formula & space group & system & theory & result & experimental value \\
\hline
GaAlAu & No. 166 & SL with (m, n) = (2, 2) & GGA-PBEsol & bulk modulus 104 GPa & - \\
HfSiC$_{2}$ & No. 156 & - & PBE0 & calculated smallest direct gap 2.789 eV & - \\
Sc$_{4}$SN$_{3}$ & No. 221 & - & PET-OMAD-S (machine-learned potential) & bulk modulus 165 GPa & - \\
zinc-blende ZnS & F-43m & at 7.5 GPa & PET-OMAD-S (machine-learned potential) & bulk modulus 109 GPa & ZnS (zincblende, F-43m) at ambient pressure: bulk modulus 76.9 GPa (experimental value quoted from literature) \\
cadmium(II) selenide & No. 36 & - & HSE06@PBE & calculated band gap 1.43 eV & CdSe (P63mc): band gap 1.8 eV (295 K) \\
sodium indate & No. 166 & - & LAK & volume 15.6 Å³ per atom & - \\
NiAl5 & P4/mmm & - & GGA-PBEsol & lowest optical phonon at the zone centre (negative if imaginary) 75.90 cm⁻¹ & - \\
PtIr & No. 187 & - & PET-OMat-S (machine-learned potential) & volume 15.1 Å³ per atom & - \\
MgGeN2 & R-3m & - & GGA-PBEsol & mean electron effective mass 0.40 electron masses & - \\
Ti$_{3}$CN$_{2}$ & No. 164 & - & r²SCAN+D3(BJ) & volume 9.6 Å³ per atom & - \\
sodium azide & No. 166 & uniaxial [0001] strain of +3%, laterally clamped & r²SCAN & mean distance to the nearest neighbour 1.516 Å; shortest distance from Na to its first shell of neighbours 2.524 Å; longest distance from Na to its first shell of neighbours 2.524 Å & - \\
cubic diamond (carbon) & - & under biaxial strain of -1.6% in the (001) plane & revPBE & mean electron effective mass 0.40 electron masses & unstrained C (diamond, Fd-3m): electron mass 0.386 m_e (single crystal, conductivity, time-resolved cyclotron resonance) \\